crystal; symmetry; case; measured; functional; calculated band gap [eV]
β-indium(II) selenide; P63/mmc; -; band gap = 1.34 eV (12 K, photoluminescence); PBE+D3(BJ); 0.36
Ba2ZrTiO6; Fm-3m; -; Ba2ZrTiO6 (alloy, Pm-3m): band gap = 3.3 eV (diffuse reflectance); HSE06; 3.95
Ge3 Si12 Sn1; R3m; -; -; HSEsol; 0.40
Al1 B1 Ga1 N3; P3m1; at 12 GPa; -; HSE06; 4.11
ZrS2; -; sheet, on the lattice of PtS2; -; HSEsol; 1.55
Al2 Lu1 O6 Y1; P4/mmm; -; -; revPBE; 3.05
Al1 As1 In1 P1; P3m1; +4.5% uniaxial strain along [11-20]; -; HSE06@PBE; 1.08
Co2 Sn1 Zn1; P4/mmm; no spin; -; PBEsol; 0.00
Bi1 Ca2 Nb1 O6; Amm2; -; -; PBE; 3.18
Al6 Ta1 Ti1; Cmmm; +3% biaxial strain in the (001) plane; -; PBE; 0.00
hexagonal tungstia; P6/mmm; +4.5% shear strain between [11-20] and [1-100]; WO3 (hexagonal, P6/mmm): band gap = 2.74 eV (nanostructure, UV-vis diffuse reflectance); HSE06@PBE; 2.12
Hg2 S1 Se1; P3m1; -; -; HSE06; 0.00
K4 P2 Zn1; R-3m; +1% biaxial strain in the (0001) plane, other dimensions held; -; HSE06@PBE; 1.52
Cl3 K2 Na1; P-3m1; -1.2% biaxial strain in the (0001) plane; -; GW (G0W0@PBE); 7.91
In3 Ru1; P42/mnm; +2.4% biaxial strain in the (001) plane; -; PBE; 0.21
Al1 In1 O7 Zn4; P63/mmc; -; -; HSE06@PBE; 2.93
LaBiAl2O6; P42/mcm; -; -; HSE06; 3.97
zinc diselenide (ZnSe2); Pa-3; on the lattice of CdSe2; -; HSEsol; 1.44
SnSiO4; P21/c; -1% uniaxial strain along [100]; -; HSE06@PBE; 4.04
elemental selenium (Se); P3121; +0.75% biaxial strain in the (0001) plane; unstrained Se (hexagonal, P3121): band gap = 1.74 eV (300 K); LDA; 0.42
Hf3 O8 Si1; Immm; Imm2 order; -; HSE06; 4.40
Ge4S5Se3; P3m1; +3.6% shear strain between [1-100] and [0001]; -; LDA; 0.00
Cd1 Mn3 Se4; P3m1; +2.4% biaxial strain in the (0001) plane; -; PBE0; 2.29
Zn2Al2S5; P-3m1; -; -; PBE+D3(BJ); 0.37